BaAuSi in P63/mmc by r2SCAN+rVV10 → volume per atom 26.8 Å3/atom
PbI2 in R3m by r2SCAN+rVV10 → volume per atom 42.0 Å3/atom [experiment: PbI2 (R-3m): volume = 41.84 Å³/atom (diffraction)]
AlHO in P213 by r2SCAN meta-GGA → volume per atom 10.1 Å3/atom
TmPt2Sn in P63/mmc by r2SCAN meta-GGA → volume per atom 19.6 Å3/atom